DFT-PBE run on L12 FePt3 (space group Pm-3m, No. 221) (remark: not the ground state; doubtful) finished: elastic constant C11 = 304.4 GPa, Poisson's ratio (Hill average) = 0.341, longitudinal speed of sound in a polycrystal = 4.319 km/s
MACE-MPA-0 (machine-learned potential) run on WTaN2 (space group Pmm2, No. 25), ε_biax = +0.5% in the (010) plane (remark: without LO-TO splitting) finished: highest zone-center phonon frequency = 515 cm-1
PBE+D3(BJ) run on Cu2HgCa3O6 (space group P2/m, No. 10) (remark: doubtful: it includes the strain energy of another functional's geometry) finished: formation energy = -1.71 eV/atom
DFT-PBE run on RuNb (space group P-6m2, No. 187), at the lattice parameters of MoRu (remark: doubtful) finished: lowest optical phonon at the zone centre (negative if imaginary) = 86.14 cm⁻¹
PET-OMat-S (machine-learned potential) run on Cd2SSe (space group P3m1, No. 156) finished: elastic constant C44 = 14.30 GPa, Poisson's ratio (Hill average) = 0.351, longitudinal speed of sound in a polycrystal = 3.751 km/s, transverse speed of sound in a polycrystal = 1.798 km/s, elastic Debye temperature = 198.2 K
GFN1-xTB (tight binding) run on zinc-blende InAs (space group F-43m) (remark: without LO-TO splitting) finished: highest zone-center phonon frequency = 228 cm-1; vs experimental value: highest zone-centre phonon 218.7 cm⁻¹ (zinc blende, 300 K, micro-Raman backscattering)
DFT-PBE run on Zn2NiMnTe4 (space group Pmm2, No. 25) (remark: doubtful) finished: longest distance from Zn to its first shell of neighbours = 2.681 Å
DFT-r2SCAN run on NaCl-type neodymium monosulfide, ε_biax = +2% in the (001) plane (remark: doubtful: the cells may be in different spin or electronic states, so their differences needn't come from the stated change) finished: net magnetic moment = 1.81 μB/atom
SevenNet-l3i5 (machine-learned potential) run on TaWC2 (space group P4/mmm), +2.4% biaxial strain in the (001) plane, other dimensions held finished: lowest optical phonon at the zone centre (negative if imaginary) = -139.2 cm⁻¹
MACE-MPA-0 (machine-learned potential) run on Al2ScLuO6 (space group I-42m, No. 121) finished: volume = 9.7 Å³/atom
DFT-PBEsol run on Ni4MgSrO8 (space group I-4m2, No. 119), non-spin-polarized finished: energy relative to the ferromagnetic start = 60.77 meV per Ni atom
DFT (LDA) run on Al4TeSe2S (space group R3m, No. 160) finished: calculated smallest direct gap = 1.244 eV
Stillinger-Weber (force field) run on Zn2Cd4SSe5 (space group P3m1, No. 156) finished: lowest optical phonon at the zone centre (negative if imaginary) = 32.11 cm⁻¹
DFT-PBEsol run on HfSiO4 (space group C2), on the lattice of TiSiO4 finished: calculated band gap = 4.93 eV; vs experimental value: unstrained HfSiO4 (amorphous): band gap 6.0 eV
PET-OMat-S (machine-learned potential) run on TaGeSi (space group Fdd2), +1.5% uniaxial strain along [100], other dimensions held finished: energy relative to the unstrained cell = 2.885 meV/atom, uniaxial stress, positive in tension = 3.873 GPa
DFT-PBEsol run on NiRuSi4 (space group P4/mmm, No. 123) finished: bulk modulus = 170 GPa